Computed values

r²SCAN run on Ba2Ge5Si3O18 (space group P-6) (remark: signs depend on the cell's orientation) finished: ionic contribution to the electro-optic coefficient r22 = -0.91 pm/V, ionic contribution to the electro-optic coefficient r11 = -0.04 pm/V
r²SCAN run on CdCN2 (space group R-3m) finished: ν of the strongest IR band = 2041 cm^-1, integrated molar absorption coefficient of the strongest IR band = 4649 km/mol, total infrared intensity = 5564 km/mol, ω_LO,max = 2218 cm^-1
r2SCAN+rVV10 and r2SCAN run on K3GeSe3 (space group C2/m) finished: Froehlich coupling parameter of the electron polaron = 2.41, e⁻ polaron binding energy = 49 meV, conduction-band polaron mass = 0.98 mₑ, average longitudinal optical (LO) phonon energy = 20 meV
r²SCAN run on Cu2InGaS4 (space group I-4) finished: C16 = -0.7 GPa
r2SCAN + SOC run on silver copper gallium selenide AgCuGa2Se4 (space group I-4), electron carriers (remark: The undoped crystal's own electrons and holes change the coefficient by 10 μV/K or more up to 10¹⁸ per cm³ at 900 K, and the second set's often at heavier doping and lower temperature too. Those values hang on the gap, and on giving electrons and holes the same relaxation time. r2SCAN usually makes a gap too narrow. HSE06 gives these bands a gap of 1.28 eV) finished: thermopower at 600 K for a doping level of 1e+18 cm⁻³ = -280 uV/K, thermopower at 600 K for a doping level of 1e+19 cm⁻³ = -119 uV/K
r2SCAN + SOC run on Cu2CdSnTeSe3 (space group Cm), electron carriers (remark: The undoped crystal's own electrons and holes change the coefficient by 10 μV/K or more up to 10¹⁸ per cm³ at 300 K, up to 10¹⁹ at 600 K and up to 10¹⁹ at 900 K, and the second set's often at heavier doping and lower temperature too. Those values hang on the gap, and on giving electrons and holes the same relaxation time. r2SCAN usually makes a gap too narrow. HSE06 gives these bands a gap of 0.53 eV) finished: thermopower at 300 K for a doping level of 1e+18 cm⁻³ = -90 uV/K, thermopower at 300 K for a doping level of 1e+19 cm⁻³ = -75 uV/K, thermopower at 300 K for a doping level of 1e+20 cm⁻³ = -44 uV/K
r²SCAN run on lanthanum copper oxide LaCu2O4 (space group C2/c) finished: rms displacement u_rms of La along [100] at T = 298 K = 0.073 Å, root-mean-square displacement of lanthanum atoms along b at 298 K = 0.065 Å, u_rms of La along c at 298 K = 0.072 Å, rms displacement u_rms of Cu along [100] at T = 298 K = 0.076 Å, root-mean-square displacement of copper atoms along b at 298 K = 0.060 Å, u_rms of Cu along c at 298 K = 0.076 Å
r2SCAN+rVV10 run on InGeS3 (space group P-31m), T = 300 K finished: 100 × F_cubic/F_harmonic at classical thermal displacements = 17, four-phonon share of heat-carrying phonon scattering in per cent = 7, off-diagonal contribution to lattice thermal conductivity in percent = 3
r2SCAN+rVV10 run on Cd3TeSe2 (space group Fdd2), at 300 K finished: frequency below which phonons contribute 50% of κ_L = 21 cm^-1, frequency below which phonons contribute 90% of κ_L = 61 cm^-1
r2SCAN+U run on LiCrCl4 (space group Imma), at 300 K finished: frequency at 50% cumulative lattice thermal conductivity for 100 nm grains = 62 cm^-1, frequency at 90% cumulative lattice thermal conductivity for 100 nm grains = 171 cm^-1
r²SCAN run on Na3AlP2 (space group Ibam) finished: volume = 22.3 Å³/atom [measured: volume 22.63 Å³/atom (diffraction)]
r²SCAN run on rubidium zinc hydride Rb2ZnH4 (space group Pnma) finished: highest lattice vibrational frequency = 1560 cm^-1, average phonon wavenumber = 536 cm^-1, Debye temperature θ_D from the average phonon frequency = 1029 K, largest gap in the vibrational density of states (VDOS) = 674 cm^-1, zero-point vibrational energy (ZPVE) = 99.7 meV/atom, specific heat at constant volume at 298 K = 0.467 J/g·K
r2SCAN + SOC run on intermetallic CaAgBi (space group P63/mmc), electron carriers (remark: The undoped crystal's own electrons and holes change the coefficient by 10 μV/K or more up to 10²⁰ per cm³ at 300 K, up to 10²¹ at 600 K and up to 10²¹ at 900 K, and the second set's often at heavier doping and lower temperature too. Those values hang on the overlap, and on giving electrons and holes the same relaxation time. r2SCAN can close a real gap. HSE06 gives these bands no gap) finished: peak relaxation-time-normalized power factor at 300 K = 9.9 ×10¹⁰ W/(m K² s), peak relaxation-time-normalized power factor at 600 K = 32 ×10¹⁰ W/(m K² s), peak relaxation-time-normalized power factor at 900 K = 61 ×10¹⁰ W/(m K² s)
r2SCAN + SOC run on silver tantalum oxide AgTaO3 (space group R-3c), electron carriers finished: peak relaxation-time-normalized power factor at 300 K = 30 ×10¹⁰ W/(m K² s), peak relaxation-time-normalized power factor at 600 K = 70 ×10¹⁰ W/(m K² s), peak relaxation-time-normalized power factor at 900 K = 100 ×10¹⁰ W/(m K² s)
r²SCAN run on Er2Si2O7 (space group P21/c), T = 300 K finished: Λ_median of heat-carrying phonons = 58 nm, thermal-conductivity-weighted median phonon group velocity = 2.9 km/s, median τ_ph (heat carriers) = 16 ps
r²SCAN run on 1T-SiTe2, tellurium 3d core state, reference: NiTe2, in space group 164 finished: binding energy relative to the Fermi level = 572.03 eV, core-level shift (CLS) = -0.59 eV, core-level shift in the initial-state approximation = -0.79 eV, screening contribution to the core-level shift = 0.20 eV